1. Pt3PdSi4 (space group Pm): SevenNet-0 (machine-learned potential) volume 15.3 Å^3/atom
2. Ge1 Sb1 Sc1 Te4 (space group R3m, No. 160), (0001) in-plane biaxial strain of +1%: rVV10 volume 31.7 Å^3/atom
3. Cd2 Mg1 S3 (space group P6_3mc, No. 186), pressure: 1.5 GPa: SevenNet-l3i5 (machine-learned potential) volume 24.5 Å^3/atom
4. Heusler MgNi2In: PET-OMat-S (machine-learned potential) volume 14.7 Å^3/atom
5. Li2Cd2NAs (space group R3m), at 5 GPa: PET-OMat-S (machine-learned potential) volume 15.8 Å^3/atom
6. In2S (space group Pn-3m): MACE-MPA-0 (machine-learned potential) volume 41.7 Å^3/atom
7. Sc7InN8 (space group C2/m), -0.5% biaxial strain in the (010) plane: PET-MAD-S 1.6 (machine-learned potential) volume 11.4 Å^3/atom
8. Al1 Ga3 P4 (space group Cm, No. 8), (010) in-plane biaxial strain of +1%: PBEsol volume 20.5 Å^3/atom
9. LuLaTa2O8 (space group P2): r2SCAN volume 12.9 Å^3/atom
10. Br3 Mg2 P1 Pb1 (space group P4/mmm, No. 123): PBE+D3 volume 27.1 Å^3/atom
11. boron phosphide (BP) (space group R3m, No. 160): LDA volume 15.4 Å^3/atom; vs experiment: BP (F-43m): volume 11.68 Å³/atom (diffraction)
12. PbCdTe2 (space group P4/mmm), at 1.5 GPa: PBEsol volume 30.4 Å^3/atom